monoclinic MnSb2S4 in C2/m
functional: r2SCAN+rVV10
cell volume per atom: 23.5 A^3/atom
experiment: MnSb2S4 (Pnma): volume = 22.45 Å³/atom (diffraction)

Ca2OCl2 in P-3m1
functional: r2SCAN+rVV10
cell volume per atom: 20.8 A^3/atom

Ba₃Hf₃O₆(BO₃)₂ in P-62m, No. 189
functional: PBE
cell volume per atom: 14.6 A^3/atom

CsKCrO₄ in P3m1, No. 156
functional: r²SCAN
cell volume per atom: 19.5 A^3/atom

Sc₆ZnGa in Amm2, No. 38
functional: r²SCAN
cell volume per atom: 22.1 A^3/atom

α-MnAs in P6₃/mmc, No. 194
functional: r²SCAN
cell volume per atom: 17.4 A^3/atom
experiment: MnAs (Pnma): volume = 16.73 Å³/atom (diffraction)

TaI₄Br in P-1, No. 2
functional: r2SCAN+rVV10
cell volume per atom: 37.5 A^3/atom

LiSrGaAs₂ in Cmme, No. 67
functional: r²SCAN
cell volume per atom: 22.3 A^3/atom

CaY₃Co₂N₆ in Cm, No. 8
functional: r²SCAN
cell volume per atom: 12.6 A^3/atom

Bi₄Co₃MnO₁₂ in P1, No. 1
functional: r²SCAN
cell volume per atom: 12.9 A^3/atom

CrN in P21/m
functional: r²SCAN
cell volume per atom: 10.8 A^3/atom
experiment: CrN (Fm-3m): volume = 8.92 Å³/atom (diffraction)

KLi₂Be₃P₃ in P6₃/mmc, No. 194
functional: r²SCAN
cell volume per atom: 17.5 A^3/atom

MnAlSi in P4/mmm, No. 123, NSP calculation
functional: r²SCAN
cell volume per atom: 11.9 A^3/atom

BaPd₂Sb₂ in P4/mmm, No. 123
functional: r2SCAN+rVV10
cell volume per atom: 25.4 A^3/atom

UO₂Cl in Cmcm, No. 63
functional: r²SCAN
cell volume per atom: 20.0 A^3/atom

MgNi₂O₄ in Imma, No. 74
functional: r2SCAN+U
cell volume per atom: 9.9 A^3/atom

Ni2MnTeO6 in R3
functional: r2SCAN+U
cell volume per atom: 10.8 A^3/atom

NaSbSe₂ in Cc, No. 9
functional: r2SCAN+rVV10
cell volume per atom: 27.2 A^3/atom

α-MnTe in P63/mmc
functional: r2SCAN+rVV10
cell volume per atom: 24.0 A^3/atom
experiment: volume = 25.08 Å³/atom (diffraction)

PrMn2O5 in Pbam
functional: r2SCAN+U
cell volume per atom: 11.8 A^3/atom
experiment: volume = 11.64 Å³/atom (diffraction)

NaOsAsO6 in P312
functional: r²SCAN
cell volume per atom: 12.4 A^3/atom

LiLaTeF₂ in R3m, No. 160
functional: HSE06
cell volume per atom: 18.9 A^3/atom

Cs₃Cr₃Te₄ in P6₃/m, No. 176
functional: r2SCAN+rVV10
cell volume per atom: 36.5 A^3/atom

VOs₂Be in Fm-3m, No. 225
functional: r²SCAN
cell volume per atom: 12.4 A^3/atom

FeThI5Br in C2/m
functional: r2SCAN+U
cell volume per atom: 46.5 A^3/atom

CdInAsS in P3m1, No. 156
functional: r²SCAN
cell volume per atom: 27.1 A^3/atom

TaS₂ in P6₃/mmc, No. 194
functional: PBE
cell volume per atom: 22.6 A^3/atom
experiment: volume = 19.18 Å³/atom (diffraction)

CaMg₃Te₄ in Pmn2₁, No. 31
functional: HSE06
cell volume per atom: 36.2 A^3/atom

NaAuCO3 in I4/mcm
functional: r²SCAN
cell volume per atom: 27.5 A^3/atom

Cs₂NiI₆ in P-3m1, No. 164
functional: r2SCAN+rVV10
cell volume per atom: 39.4 A^3/atom

V₂BO₄ in Pnma, No. 62
functional: r²SCAN
cell volume per atom: 9.3 A^3/atom

KFe₂P₂ in I4/mmm, No. 139
functional: r2SCAN+rVV10
cell volume per atom: 19.1 A^3/atom